compound & symmetry & system & experiment & method & remark & result \\
\hline
IrNiAg$_{3}$Pt$_{2}$ & Cm & - & - & r2SCAN meta-GGA & - & volume 15.4 Å³/atom \\
Ag$_{2}$Cu$_{2}$O$_{3}$ & I4$_{1}$/amd & - & - & WC & doubtful & magnetic moment 0.00 μB/atom \\
Ca$_{4}$ZnCu$_{5}$Al$_{2}$ & Amm2 & - & - & PET-OMAD-S (machine-learned potential) & - & formation energy -0.21 eV/atom \\
LiAuBi$_{2}$Se$_{4}$ & P2/m & - & - & HSE06 hybrid DFT & - & calculated band gap 0.00 eV \\
C22H19NOSe & P1 & at 2 GPa & C22H19NOSe (P1) at ambient pressure: volume = 10.32 Å³/atom (100 K, diffraction) & rVV10 & doubtful: the cell isn't fully relaxed & volume 9.0 Å³/atom \\
Co$_{5}$PdNi$_{2}$ & R3m & at 5 GPa & - & DFT (PBEsol) & - & density of states within about 0.2 eV of the Fermi level 1.175 states/eV per atom; spin polarisation near the Fermi level -71.95 %; largest spin moment on one atom 1.755 μB \\
LiCd$_{2}$ScTe$_{4}$ & I$\bar{4}$2m & - & - & DD-r²SCANH & - & calculated smallest direct gap 2.923 eV \\
HgIn$_{4}$Sb$_{4}$S & R3m & - & - & r2SCAN meta-GGA & - & formation energy -0.24 eV/atom \\
VMo$_{2}$NbO$_{8}$ & P2/m & (100)-plane biaxial strain: +1%, cell clamped out of plane & - & r2SCAN meta-GGA & - & calculated band gap 0.00 eV \\
CsRbCa2Sb2 & P4mm & - & - & HSE06 hybrid DFT & - & formation energy -0.92 eV/atom \\
LaLu$_{2}$Co$_{2}$B$_{2}$O$_{3}$ & I4/mmm & - & - & r2SCAN meta-GGA & - & formation energy -1.87 eV/atom \\
Ag$_{3}$In$_{2}$ & Fddd & - & - & BEEF-vdW & doubtful: it includes the strain energy of another functional's geometry & formation energy 0.06 eV/atom \\
PuBi & Fm-3m & - & density = 11.62 g/cm³ (fcc), a = 6.35 Å (X-ray diffraction) & DFT (PBEsol) & - & density 12.14 g/cm³; mean distance to the nearest neighbour 3.140 Å; lattice constant a 6.281 Å; mean distance from the Bi site to its 6 nearest neighbours 3.140 Å \\
CoCuAs & P4/nmm & - & - & DFT (PBEsol) & - & volume 12.7 Å³/atom \\
L12 titanium trialuminide & Pm$\bar{3}$m & -0.75% equibiaxial strain in (001) & - & PBEsol+DMFT & - & largest lasting moment of a d shell in the paramagnet 0.162 μB; largest instantaneous moment of a d shell 1.656 μB; mass enhancement of the quasiparticles 1.128 \\
Cr$_{4}$Mo & R$\bar{3}$m & lattice parameters set to V$_{4}$Mo values & - & r2SCAN meta-GGA & - & mean distance to the nearest neighbour 2.588 Å; mean distance from the Cr site to its 14 nearest neighbours 2.783 Å \\
Be$_{2}$HgZnTeSe$_{3}$ & Cm & +0.8% equibiaxial strain in (001) & - & HSE06 hybrid DFT & - & calculated smallest direct gap 1.468 eV \\
Fr$_{4}$CdP$_{2}$ & R$\bar{3}$m & - & - & PET-MAD-S 1.6 (machine-learned potential) & - & volume 45.8 Å³/atom \\
HfCo$_{3}$B$_{2}$ & P6/mmm & - & - & r²SCAN+rVV10 & - & density of states within about 0.2 eV of the Fermi level 0.399 states/eV per atom \\
UIr$_{2}$Ge$_{2}$ & I4/mmm & +1% equibiaxial strain in (001) & - & CHGNet 0.3.0 (machine-learned potential) & not the ground state & volume 17.8 Å³/atom \\
Rb$_{4}$Te$_{3}$Se & Pm & +1.5% equibiaxial strain in (001) & - & HSE06 hybrid DFT & - & volume 40.5 Å³/atom \\
orthorhombic molybdenum digermanide & - & - & MoGe2 (phase not stated): band gap = 0 eV (metallic, no gap) & HSE12 & - & calculated band gap 0.00 eV \\
In$_{3}$Ga$_{3}$Al$_{4}$P$_{6}$As$_{4}$ & Cm & - & - & r2SCAN meta-GGA & - & electron effective mass 0.14 m_e \\
Ba$_{2}$Au$_{3}$Sn$_{4}$As & P$\bar{4}$m2 & - & - & DFT (PBEsol) & - & formation energy -0.61 eV/atom \\
CaNbVO6 & Cm & +3% shear strain between [010] and [100] & - & WC & doubtful & hole mass (harmonic mean over directions) 3.468 m_e \\
Sr$_{3}$LiPd$_{3}$ & Cmcm & +1.8% [010]/[100] shear strain & - & r2SCAN meta-GGA & - & mean distance to the nearest neighbour 2.873 Å; shortest distance from Sr to its first shell of neighbours 3.086 Å; longest distance from Sr to its first shell of neighbours 3.940 Å \\
TiFe$_{6}$Ge$_{4}$Si$_{2}$ & P6/mmm & uniaxial strain ε = +1.5% along [1$\bar{1}$00] & - & r2SCAN meta-GGA & doubtful: the run may have ended in a false, metastable or unconverged electronic or spin state & density of states within about 0.4 eV of the Fermi level 0.536 states/eV per atom; largest spin moment on one atom 2.405 μB \\
C$_{14}$H$_{4}$Se$_{12}$ & P$\bar{1}$ & - & - & DD-r²SCANH & - & calculated smallest direct gap 2.339 eV \\
Zr$_{2}$MnIr$_{2}$NiAl$_{2}$ & P$\bar{4}$m2 & - & - & HSE06 hybrid DFT & - & volume 14.9 Å³/atom \\
Ag$_{3}$HfF$_{7}$ & Cm & - & - & DFT (PBEsol) & - & electron effective mass 0.66 m_e \\
O3-lithium chromium oxide & - & uniaxial strain ε = -0.8% along [0001] & unstrained LiCrO2 (R-3m): highest zone-centre phonon = 589 cm⁻¹ (powder, Raman scattering at ambient conditions) & DFT (PBEsol) & not the ground state; without LO-TO splitting & highest zone-center phonon 568 cm-1 \\
PbPd6Bi & P4/mmm & - & - & r2SCAN meta-GGA & - & density 12.79 g/cm³; mean distance to the nearest neighbour 2.885 Å; lattice constant a 4.097 Å; lattice constant c 8.162 Å; mean distance from the Pb site to its 12 nearest neighbours 2.887 Å \\